Simulation summary

compound & symmetry & system & experiment & functional & remark & result \\
\hline
Cu2ZrS3 & P21/m & - & - & DD-RSH-CAM & - & calculated smallest direct gap 1.702 eV \\
FeTe3 & P21/m & using the TiTe3 cell parameters & - & rev-vdW-DF2 & - & mean distance to the nearest neighbour 2.661 Å; mean distance from the Fe site to its 8 nearest neighbours 2.799 Å \\
LiTiRhSn & F-43m & using the LiZrRhSn cell parameters & - & DFT-r2SCAN & - & bulk modulus 91 GPa \\
güggenite (MgCu2O3) & - & +0.5% uniaxial strain parallel to [100] & - & optPBE-vdW & - & energy relative to the unstrained cell 0.143 meV/atom; uniaxial stress, positive in tension 1.163 GPa \\
Y3LuSc2O9 & P3m1 & - & - & MACE-MPA-0 (machine-learned potential) & - & formation energy -3.6 eV per atom \\
Cu2SnSeS2 & Cc & - & - & DFT (LDA) & - & volume 20 Å³ per atom \\
orthorhombic barium titanate & - & +3.6% [001]/[010] shear strain & - & DFT-PBEsol & doubtful & hole mass (harmonic mean over directions) 1.196 m_e \\
TaVAu4Ni2 & C222 & - & - & PET-OMat-S (machine-learned potential) & - & shear modulus (Hill average) 33.53 GPa; Young's modulus (Hill average) 94.40 GPa; Poisson's ratio (Hill average) 0.407; longitudinal speed of sound in a polycrystal 3.756 km/s; transverse speed of sound in a polycrystal 1.484 km/s; elastic Debye temperature 200.8 K \\
HfSi3C4 & Amm2 & Imm2 ordering, 42% unlike pairs & - & DFT-HSE06 & - & density 5.538 g/cm³; mean distance to the nearest neighbour 1.916 Å; lattice constant a 3.183 Å; lattice constant b 6.454 Å; lattice constant c 9.072 Å \\
PbSn2Te3 & Immm & - & - & DFT-PBEsol & - & volume 32 Å³ per atom \\
orthorhombic palladium monogermanide & - & -1.2% isotropic strain within the (001) plane & unstrained PdGe (Pnma): volume = 15.75 Å³/atom (diffraction) & DFT-r2SCAN & - & volume 16 Å³ per atom \\
4H-niobium diselenide & P-6m2 & - & volume = 21.56 Å³/atom (diffraction) & GFN1-xTB (tight binding) & doubtful: it relaxed to a cell whose proportions differ from the given one's by over 8% & volume 18 Å³ per atom \\
Rb2PtC6N6 & P-31m & - & - & evGW@r2SCAN & - & calculated band gap 10.4 eV \\
KBe2BO3H2 & R32 & - & - & SevenNet-l3i5 (machine-learned potential) & doubtful: it relaxed to a cell whose proportions differ from the given one's by over 8% & bulk modulus 58 GPa \\
ordered In0.8Al0.2P0.8As0.2 & R3m & (11-20) biaxial strain, ε∥ = +2%, ε⊥ = 0 & - & DFT-HSE06 & - & calculated band gap 1.0 eV \\
Ni3AuCu2In2 & Amm2 & - & - & DFT-r2SCAN & - & density of states within about 0.2 eV of the Fermi level 0.488 states/eV per atom \\
FeCo4Cu8 & C2/m & at a pressure of 8 GPa & - & DFT-PBEsol & - & spin polarisation near the Fermi level -59.08 %; largest spin moment on one atom 2.532 μB \\
Ba2In7Sn & P-4m2 & - & - & DFT-PBEsol & - & density of states within about 0.2 eV of the Fermi level 0.287 states/eV per atom \\
Y6NiGe2 & P-62m & - & - & DFT-r2SCAN & - & lattice constant a 7.855 Å; lattice constant c 4.230 Å; density 5.417 g/cm³; mean distance to the nearest neighbour 3.009 Å; shortest distance from Y to its first shell of neighbours 2.911 Å; longest distance from Y to its first shell of neighbours 3.486 Å \\
Hg6TeS5 & P31m & - & - & DFT (LDA) & - & formation energy -0.3 eV per atom \\
MnCrP2 & P63/mmc & - & - & DFT-HSE06 & doubtful & formation energy -0.3 eV per atom \\
Ni5Ge & Cmme & spins ferromagnetic & - & DFT-r2SCAN & - & volume 11 Å³ per atom \\
FeCu12In3 & P4/mmm & +3% uniaxial strain parallel to [100] & - & DFT-HSE06 & doubtful: the run may have ended in a false, metastable or unconverged electronic or spin state & net magnetic moment 0.2 μB per atom \\
Mg2GdPd & I4/mmm & - & - & PBEsol+SOC & - & density of states within about 0.4 eV of the Fermi level 0.999 states/eV per atom; largest spin moment on one atom 6.879 μB; largest orbital moment on one atom, in size 0.077 μB \\